PBEsol run on cubic ordered Ta0.75Nb0.25 (space group Fm-3m) finished: average volume per atom = 17.6 Å^3/atom
PBE run on orthorhombic NbMnB2 (space group Amm2) finished: average volume per atom = 10.0 Å^3/atom
r2SCAN run on cubic Cr3CuN (space group Pm-3m) finished: average volume per atom = 10.6 Å^3/atom
PBEsol run on hexagonal Fe6SnBi (space group P-6m2) finished: average volume per atom = 14.0 Å^3/atom
Stillinger-Weber (force field) run on monoclinic ZnCd2Hg3S3Te3 (space group Cm) finished: average volume per atom = 28.3 Å^3/atom
PBE run on tetragonal SrNi2Ge2 (space group I4/mmm) finished: average volume per atom = 18.2 Å^3/atom
SevenNet-0 (machine-learned potential) run on rhombohedral ScGaO3 (space group R3c) finished: average volume per atom = 11.0 Å^3/atom
PBEsol run on NbMoS4 (space group Pmn21) finished: average volume per atom = 17.4 Å^3/atom
PBEsol run on L10 FeNi finished: average volume per atom = 10.8 Å^3/atom [expt.: volume 11.49 Å³/atom (diffraction)]
r2SCAN run on rhombohedral perovskite LaAlO3 finished: average volume per atom = 10.9 Å^3/atom [expt.: volume 11.05 Å³/atom (diffraction)]
PET-OMat-S+D3(BJ) (machine-learned potential) run on cubic ordered CdSe0.75S0.25 (space group P-43m) finished: average volume per atom = 27.8 Å^3/atom
r2SCAN run on vacancy-ordered double perovskite K2TiCl6 (space group Fm-3m) finished: average volume per atom = 26.1 Å^3/atom [expt.: volume 26.08 Å³/atom (diffraction)]
PBEsol run on hexagonal ThRhGa (space group P-62m) finished: average volume per atom = 19.7 Å^3/atom
LDA run on rhombohedral SnBiSbTe4 (space group R3m) finished: average volume per atom = 31.8 Å^3/atom
PBE+D3 run on monoclinic ordered In0.5Ga0.5AlSb0.5As2.5 (space group Cm) finished: average volume per atom = 26.1 Å^3/atom
PBE run on cubic SrZrO3 finished: average volume per atom = 14.4 Å^3/atom [expt.: SrZrO3 (Pnma): volume 13.79 Å³/atom (diffraction)]
PET-MAD-S 1.6 (machine-learned potential) run on trigonal Ga2InN3 (space group P-3m1) finished: average volume per atom = 10.4 Å^3/atom
PBE run on cubic Ca2CrReO6 (space group Fm-3m) (remark: doubtful) finished: average volume per atom = 11.6 Å^3/atom
PBEsol run on monoclinic RuCo2NiSi8 (space group Cm) finished: average volume per atom = 13.2 Å^3/atom
PBE run on orthorhombic ordered NiGe0.5Si0.5 (space group Pmc21) finished: average volume per atom = 13.0 Å^3/atom
PBE run on monoclinic ordered Ba0.5Sr0.5Ga4 (space group C2/m) finished: average volume per atom = 22.7 Å^3/atom
SevenNet-0+D3(BJ) (machine-learned potential) run on monoclinic SnPbAl4O8 (space group Pm) finished: average volume per atom = 14.2 Å^3/atom
SevenNet-l3i5 (machine-learned potential) run on trigonal ordered Sn0.5Si0.5O2 (space group P321) finished: average volume per atom = 19.9 Å^3/atom
PBE+D3(BJ) run on orthorhombic SbNbO4 (space group Pmn21) finished: average volume per atom = 15.3 Å^3/atom [expt.: SbNbO4 (Pna21): volume 13.47 Å³/atom (diffraction)]